First-principles data

[r²SCAN+rVV10] CaNi4Al8 (#12), V_Ni^0, 26-atom cell: N(E) within ~0.4 eV of EF = 0.333 states/eV per atom
[PBEsol] (100) Sc4TiO4Se4 surface (#12), 6.6 Å film: calculated band gap = 0.0 eV
[PET-MAD-S 1.6+D3(BJ) (machine-learned potential)] (11-20) MgZn3S3Se surface (#156), 9.7 Å film: surface energy σ = 0.7 J/m^2
[HSE06] monoclinic lutetium sesquioxide: calculated direct gap Eg,dir = 5.693 eV; vs expt.: Lu2O3 (Ia-3): band gap = 5.79 eV (optical spectra)
[PBEsol] (110) ScZrRuCo surface (#216), 8.9 Å film: work function φ = 4.2 eV
[BEEF-vdW] Ba5Al5P (#187), Sr_Ba (9-fold site), 1 in 15: N(E) within ~0.4 eV of EF = 0.407 states/eV per atom
[SCAN+rVV10] In2GaP2Sb (Cm), (010) surface, 4.2 Å film: ionization potential (IP) = 5.3 eV
[mTASK] InAl2P2Sb (#44): calculated band gap = 1.5 eV
[HSE06] chalcopyrite silver thioaluminate (#122): calculated band gap = 3.2 eV; vs expt.: band gap = 3.13 eV (single crystal, room-temperature gap)
[r2SCAN] (100) YFeIrSi2 surface (#119), 4.0 Å film: net magnetic moment μ = 0.6 μB/atom
[r2SCAN] V4C2PS (#187), B_C, 1 in 8: lattice parameter along the a axis = 3.099 Å, c-axis length = 10.73 Å, average bond length at the dopant site (6 nearest neighbors) = 2.125 Å, ΔV/V (per-atom volumes) = 0.356 %
[PBEsol] MgMoN2 (#194), Zr_Mo, 1 in 8: substitution energy = -0.1 eV
[PBEsol] La2Pt3NiGa4 (#115): N(E) within ~0.4 eV of EF = 0.696 states/eV per atom
[HSEsol] (001) VAlF5 surface (#71), 7.6 Å film: calculated band gap = 4.1 eV
[rMS-RPBEl] Sc5ZrN6 (#12) (remark: doubtful: it includes the strain energy of another functional's geometry): formation energy from the elements = -1.8 eV per atom
[LDA] RuIr2Co (#123): calculated band gap = 0.0 eV